Compound  Symmetry  System  Method  Remark  Result  measured
LaYCF  R-3m, rhombohedral  4/4 superlattice  WC  doubtful: the k-mesh, or the interpolation on it, may be too coarse  density of states within about 0.4 eV of the Fermi level 0.372 states/eV per atom  -
Sc2PBi  R-3m, rhombohedral  -  revPBE  -  density of states within about 0.4 eV of the Fermi level 0.515 states/eV per atom  -
CdHgAs4  F222  1 + 1 superlattice  r²SCAN  -  density of states within about 0.4 eV of the Fermi level 0.084 states/eV per atom  -
CoNiCu2  P4mm, tetragonal  -  PBE  -  density of states within about 0.4 eV of the Fermi level 0.845 states/eV per atom; spin polarisation near the Fermi level -57.40 %; largest spin moment on one atom 1.660 μB  -
InGaPBi  P3m1, trigonal  -  LDA  -  density of states within about 0.4 eV of the Fermi level 0.280 states/eV per atom  -
Be4CuMg  F-43m, cubic  -  SCAN  -  density of states within about 0.4 eV of the Fermi level 0.202 states/eV per atom  -
Hf2PdZn  P4/mmm, tetragonal  -  PBE  -  density of states within about 0.4 eV of the Fermi level 0.766 states/eV per atom  -
Ag2Cu2NiPdSn2  Pm, monoclinic  1/1 superlattice  r²SCAN  -  density of states within about 0.4 eV of the Fermi level 0.367 states/eV per atom  -
NbMoNi6  Pmm2, orthorhombic  1/1 superlattice  SCAN  -  density of states within about 0.4 eV of the Fermi level 0.669 states/eV per atom  -
MnFeW2Si4  Pmm2  1 + 1 superlattice  r2SCAN+rVV10  -  density of states within about 0.4 eV of the Fermi level 0.553 states/eV per atom; spin polarisation near the Fermi level -0.06 %; largest spin moment on one atom 2.529 μB  -
ZrTiNbN3  P3m1, trigonal  -  PBEsol  -  density of states within about 0.4 eV of the Fermi level 0.391 states/eV per atom  -
TaMoS4  Cm, monoclinic  -  LDA  -  density of states within about 0.4 eV of the Fermi level 0.499 states/eV per atom  -
AuNiPdSn  P3m1, trigonal  -  PBEsol  -  density of states within about 0.4 eV of the Fermi level 0.512 states/eV per atom  -
CoNiSi2Ge2  P4/mmm, tetragonal  2/2 superlattice  revPBE  -  density of states within about 0.4 eV of the Fermi level 0.298 states/eV per atom  -
PdPtGeSi  Pc, monoclinic  2/2 superlattice  revPBE  -  density of states within about 0.4 eV of the Fermi level 0.286 states/eV per atom  -
ErSc  P-6m2  -  PBEsol  -  density of states within about 0.4 eV of the Fermi level 4.191 states/eV per atom; spin polarisation near the Fermi level -65.96 %; largest spin moment on one atom 2.394 μB  -
AlGaNP  Pm, monoclinic  3/3 superlattice  LDA  -  density of states within about 0.4 eV of the Fermi level 0.075 states/eV per atom  -
Sn2SSe  P3m1, trigonal  -  PBE  doubtful  density of states within about 0.4 eV of the Fermi level 0.087 states/eV per atom  -
PdNiGe2  Pmc21, orthorhombic  -  PBE  -  density of states within about 0.4 eV of the Fermi level 0.285 states/eV per atom  -
gray antimony (Sb)  -  -  PBEsol  doubtful: the k-mesh, or the interpolation on it, may be too coarse  density of states within about 0.4 eV of the Fermi level 0.175 states/eV per atom  -
RuPtNi2Si4  Pm, monoclinic  1/1 superlattice  LDA  doubtful: the average over energy may be far from the value at the Fermi level itself, and can even change the other way  density of states within about 0.4 eV of the Fermi level 0.329 states/eV per atom  -
fcc nickel  -  -  PBEsol  -  density of states within about 0.4 eV of the Fermi level 1.515 states/eV per atom; spin polarisation near the Fermi level -67.20 %; largest spin moment on one atom 0.647 μB  ordered moment = 0.62 μB (for Ni, neutron scattering)
FeB-type titanium monosilicide  Pnma, orthorhombic  -  rSCAN  -  density of states within about 0.4 eV of the Fermi level 0.368 states/eV per atom  -
TaTiNb2Re4  P21/m, monoclinic  2/2 superlattice  PBEsol  -  density of states within about 0.4 eV of the Fermi level 0.565 states/eV per atom  -